{"compound": "UTlF5", "space_group": "#14", "method": "r²SCAN+U", "calculated minimum vertical gap between the valence and conduction bands [eV]": 1.83, "bandgap calculated with spin–orbit coupling (SOC) [eV]": 1.65}
{"compound": "FeMnTlCl5", "space_group": "#2", "method": "HSE06", "calculated minimum vertical gap between the valence and conduction bands [eV]": 3.48, "bandgap calculated with spin–orbit coupling (SOC) [eV]": 3.47}
{"compound": "KAs2", "space_group": "#12", "method": "HSE06", "calculated minimum vertical gap between the valence and conduction bands [eV]": 1.19, "bandgap calculated with spin–orbit coupling (SOC) [eV]": 1.09}
{"compound": "MgSb4Te7", "space_group": "#164", "method": "HSE06", "calculated minimum vertical gap between the valence and conduction bands [eV]": 0.57, "bandgap calculated with spin–orbit coupling (SOC) [eV]": 0.11, "calculated spin-orbit-corrected direct band-gap energy [eV]": 0.11}
{"compound": "β-MnO2", "method": "HSE06", "calculated minimum vertical gap between the valence and conduction bands [eV]": 1.76, "observed": "band gap = 0.26 eV (β)"}
{"compound": "ordered Mg0.5Zn0.5Se", "space_group": "#156", "method": "r2SCAN", "calculated minimum vertical gap between the valence and conduction bands [eV]": 1.95}
{"compound": "FeGa2(PO4)3", "space_group": "C2", "method": "HSE06", "calculated minimum vertical gap between the valence and conduction bands [eV]": 4.52}
{"compound": "Ta4SrO11", "space_group": "#182", "method": "HSE06", "calculated minimum vertical gap between the valence and conduction bands [eV]": 5.21, "bandgap calculated with spin–orbit coupling (SOC) [eV]": 4.88, "calculated spin-orbit-corrected direct band-gap energy [eV]": 5.07}
{"compound": "PuPtSrO6", "space_group": "#163", "method": "HSE06", "calculated minimum vertical gap between the valence and conduction bands [eV]": 2.15}
{"compound": "HgPbSrO2Cl2", "space_group": "#8", "method": "HSE06", "calculated minimum vertical gap between the valence and conduction bands [eV]": 4.09, "bandgap calculated with spin–orbit coupling (SOC) [eV]": 3.75, "calculated spin-orbit-corrected direct band-gap energy [eV]": 3.86}
{"compound": "InNaAs2O7", "space_group": "#15", "method": "r2SCAN", "calculated minimum vertical gap between the valence and conduction bands [eV]": 3.42}
{"compound": "Cs3TlV2O8", "space_group": "P-3m1", "method": "HSE06", "calculated minimum vertical gap between the valence and conduction bands [eV]": 4.00, "bandgap calculated with spin–orbit coupling (SOC) [eV]": 3.98, "calculated spin-orbit-corrected direct band-gap energy [eV]": 4.01}
{"compound": "Cu2FrBrCl2", "space_group": "#11", "method": "r²SCAN+rVV10", "calculated minimum vertical gap between the valence and conduction bands [eV]": 2.01, "bandgap calculated with spin–orbit coupling (SOC) [eV]": 1.99, "calculated spin-orbit-corrected direct band-gap energy [eV]": 1.99}
{"compound": "NiLiPO4", "space_group": "#63", "method": "HSE06", "calculated minimum vertical gap between the valence and conduction bands [eV]": 5.31, "observed": "NiLiPO4 (Pnma): optical gap = 5.1 eV (powder, main absorption edge in diffuse reflectance)"}
{"compound": "Sr2PbSnSe4", "space_group": "P2/m", "method": "HSE06", "calculated minimum vertical gap between the valence and conduction bands [eV]": 1.77, "bandgap calculated with spin–orbit coupling (SOC) [eV]": 1.53, "calculated spin-orbit-corrected direct band-gap energy [eV]": 1.53}
{"compound": "Na2AgGdBr6", "space_group": "C2", "method": "HSE06", "calculated minimum vertical gap between the valence and conduction bands [eV]": 4.44}
{"compound": "Hg2PdNpO6", "space_group": "C2/m", "method": "r2SCAN", "calculated minimum vertical gap between the valence and conduction bands [eV]": 1.13, "bandgap calculated with spin–orbit coupling (SOC) [eV]": 1.08}
{"compound": "Mn2SO6H2", "space_group": "#15", "method": "HSE06", "calculated minimum vertical gap between the valence and conduction bands [eV]": 4.95}
{"compound": "PuLiFr2I6", "space_group": "#225", "method": "HSE06", "calculated minimum vertical gap between the valence and conduction bands [eV]": 2.97}
{"compound": "Li6Zn3B4O12", "space_group": "#2", "method": "HSE06", "calculated minimum vertical gap between the valence and conduction bands [eV]": 5.92, "bandgap calculated with spin–orbit coupling (SOC) [eV]": 5.61}
{"compound": "HgSrRb2Cl6", "space_group": "#14", "method": "r²SCAN+rVV10", "calculated minimum vertical gap between the valence and conduction bands [eV]": 3.67, "bandgap calculated with spin–orbit coupling (SOC) [eV]": 3.40}
{"compound": "HgBF4Cl", "space_group": "#12", "method": "HSE06", "calculated minimum vertical gap between the valence and conduction bands [eV]": 4.12, "bandgap calculated with spin–orbit coupling (SOC) [eV]": 3.96, "calculated spin-orbit-corrected direct band-gap energy [eV]": 4.11}
{"compound": "HfCs2I5Cl", "space_group": "#107", "method": "r²SCAN+rVV10", "calculated minimum vertical gap between the valence and conduction bands [eV]": 2.39, "bandgap calculated with spin–orbit coupling (SOC) [eV]": 2.11}
{"compound": "Pu2OBr8", "space_group": "Immm", "method": "HSE06", "calculated minimum vertical gap between the valence and conduction bands [eV]": 1.15}